First-principles data

Within HSE06, SnZrGe2O7 (C2) is found to have an a of 7.204 angstrom, a b of 8.807 angstrom and a c of 4.861 angstrom. Within r2SCAN, Ga replacing Si (site 2 of 3) in vanadium cobalt nickel silicide V3CoNi2Si3 (P3m1) (1-in-12 replacement) (remark: doubtful) is found to have an a of 3.767 angstrom, a c of 9.959 angstrom, an average distance from the impurity site to the 10 nearest atoms of 2.597 angstrom and a relative change in mean atomic volume of 1.644 %. W replacing Nb in titanium niobium silicide TiNbSi4 (C2/m) (16.7% W substitution) was studied in r2SCAN, where its a equals 13.84 angstrom, its b equals 3.518 angstrom, its c equals 7.155 angstrom, its average distance from the impurity site to the 10 nearest atoms equals 2.676 angstrom and its relative change in mean atomic volume equals -0.418 %. Experiment gives ScPtGa (Pnma) a = 6.308, b = 4.334, c = 7.514 Å (Guinier powder XRD, on the paper's own axes). the Sc-Pt-Ga compound ScPtGa (Pnma) was studied in r2SCAN (remark: doubtful: the k-mesh, or the interpolation on it, may be too coarse), where its a equals 6.385 angstrom. Ge substituting for V in Ca3V2O8 (C2/m) (1 in 8) was studied in HSE06, where its a equals 10.06 angstrom, its b equals 5.528 angstrom, its c equals 6.745 angstrom, its average distance from the impurity site to the 4 nearest atoms equals 1.755 angstrom and its relative change in mean atomic volume equals 0.864 %. Within HSE06, AsO6PtTl (P312) is found to have an a of 5.051 angstrom, a c of 4.708 angstrom, a D_calc of 9.103 g/cm³, an average distance from each atom to its closest neighbor of 1.904 angstrom and a shortest interatomic contact of 1.841 angstrom. the potassium iridium selenide KIrSe2 (R-3m) was studied in r2SCAN, where its a equals 3.875 angstrom, its c equals 21.10 angstrom, its D_calc equals 7.065 g/cm³, its average distance from each atom to its closest neighbor equals 2.708 angstrom and its shortest interatomic contact equals 2.535 angstrom. Within r2SCAN, Ga8AsSb7 (P2) is found to have an a of 8.604 angstrom, a b of 6.065 angstrom and a c of 9.607 angstrom. Pb substituting for In (site 2 of 3) in In5GaSb6 (P1) (1 in 15) was studied in PBEsol, where its a equals 6.476 angstrom, its b equals 7.909 angstrom, its c equals 9.175 angstrom, its average distance from the impurity site to the 4 nearest atoms equals 2.940 angstrom and its relative change in mean atomic volume equals 1.105 %. Within r2SCAN, As2Ga4InSb3 (I-4m2) is found to have an a of 4.265 angstrom, a c of 30.24 angstrom, a D_calc of 5.487 g/cm³, an average distance from each atom to its closest neighbor of 2.581 angstrom and a shortest interatomic contact of 2.524 angstrom. Within r2SCAN, P substituting for Te in Ag2SnSe2Te (Cm) (1 in 6) is found to have an a of 7.533 angstrom, a b of 12.84 angstrom, a c of 7.208 angstrom, an average distance from the impurity site to the 4 nearest atoms of 2.483 angstrom and a relative change in mean atomic volume of -2.427 %. Na replacing Ca (next to 6 Ga and 2 Ni) in Ca-Ni-Ga compound Ca3NiGa3 (P-1) (1-in-12 replacement) was studied in r2SCAN, where its a equals 4.195 angstrom, its b equals 5.913 angstrom, its c equals 13.94 angstrom, its average distance from the impurity site to the 8 nearest atoms equals 3.163 angstrom and its relative change in mean atomic volume equals -0.527 %. the calcium nickel silver antimonide Ca2Ni3AgSb4 (P-4m2) was studied in r2SCAN, where its a equals 4.461 angstrom and its c equals 10.49 angstrom. Experiment gives CsBrF6 (R-3) a = 7.799, c = 7.963 Å (diffraction). Within HSE06, CsBrF6 (R-3) is found to have an a of 8.063 angstrom, a c of 8.165 angstrom, a D_calc of 3.542 g/cm³, an average distance from each atom to its closest neighbor of 2.029 angstrom and an average bond length from Br to its 6 closest atoms of 1.864 angstrom. Within r2SCAN+D3(BJ), the tantalum zirconium sulfide TaZrS4 (P2/m) is found to have an a of 5.874 angstrom, a b of 3.490 angstrom and a c of 6.095 angstrom. Within r2SCAN, Cu replacing Au in Pd-Au compound PdAu (R-3m) (1-in-16 replacement) is found to have an a of 2.841 angstrom, a c of 13.79 angstrom, an average distance from the impurity site to the 12 nearest atoms of 2.788 angstrom and a relative change in mean atomic volume of -1.048 %.